Calculated properties

[HSE] Rb2W(O2)4 in P21/c: theoretical band gap = 4.2 eV
[r²SCAN+rVV10] PbSi3Te4 in Pm-3m: theoretical band gap = 0.0 eV
[HSE] TlY2Te in Cmcm: theoretical band gap = 0.0 eV
[DD-RSH-CAM with spin-orbit coupling] Zn2Ge2SbP3 in C2: theoretical band gap = 1.3 eV
[r²SCAN] BiZnBaAs in I4/mmm: theoretical band gap = 0.0 eV
[HSE] wurtzite-kesterite copper zinc silicon sulfide: theoretical band gap = 3.1 eV; vs expt.: Cu2ZnSiS4 (wurtz-stannite, Pmn21): band gap 3.1 eV (indirect, E parallel to c, extrapolated to 0 K)
[HSE] Ba2AsS3I in Pnma: theoretical band gap = 3.4 eV
[HSE06 with spin-orbit coupling] Ba3In4Bi4 in Immm: theoretical band gap = 0.0 eV
[HSE] ordered AgTa0.5Nb0.5O3 in P4/mmm: theoretical band gap = 2.8 eV
[HSE] AlZnAsSe in R3m: theoretical band gap = 2.5 eV
[r²SCAN+rVV10] kyawthuite (bismuth antimonate) in C2/c: theoretical band gap = 3.5 eV
[HSEsol] MgCd7In16Br32 in C2/m: theoretical band gap = 2.5 eV
[HSE] TiP2S6 in Fdd2: theoretical band gap = 2.3 eV
[r²SCAN] In2Sc3Te6 in C2/m: theoretical band gap = 0.0 eV
[r²SCANh] Bi2Si3O9 in P63/m: theoretical band gap = 5.2 eV
[HSE] CuSi35C36 in P3m1: theoretical band gap = 0.9 eV
[HSE] Li3TcN3 in P21/c: theoretical band gap = 2.3 eV
[QSGW] chalcopyrite CuInS2 in I-42d: theoretical band gap = 1.4 eV; vs expt.: band gap 1.53 eV (chalcopyrite, single crystal, 300 K, spectroscopic ellipsometry)
[HSEsol] Sn3Be8VSi4P16 in I-4: theoretical band gap = 1.1 eV
[r²SCAN] ReRh2Pt in P4/mmm: theoretical band gap = 0.0 eV
[G0W0 with spin-orbit coupling] WPb2O5 in C2/m: theoretical band gap = 4.4 eV; vs expt.: optical gap 3.9 eV (at an unstated temperature, by ultraviolet and visible reflectance, on a powder)
[HSE] CdCu2S2 in P-3m1: theoretical band gap = 1.0 eV
[HSE] BiLiO2 in Pbcm: theoretical band gap = 2.5 eV
[HSEsol] CdTl2GeTe4 in I-42m: theoretical band gap = 0.6 eV